At the DFT-LDA level, fcc cobalt metal shows an elastic constant C12 of 226.2 GPa, an elastic constant C44 of 184.5 GPa, a largest single-site spin moment (m_max) of 1.483 μ_B, an isotropic Poisson ratio (VRH) of 0.299, an aggregate compressional wave velocity VP of 6.761 km s⁻¹ and a vt (polycrystal) of 3.622 km s⁻¹. Experimentally, Co (Fm-3m) has a C12 of 160 GPa (298 K), a C44 of 92 GPa (298 K) and a Poisson's ratio of 0.337 (β (fcc), 298 K). Experimentally, Co (P63/mmc) has a longitudinal speed of sound of 5.88 km/s (293 K) and a transverse speed of sound of 3000 m/s. Experimentally, Co (cubic close-packed (fcc), nanocrystalline, Fm-3m) has an ordered moment of 1.8 μB (film, 21.6 nm, for Co, 300 K, SQUID magnetometry).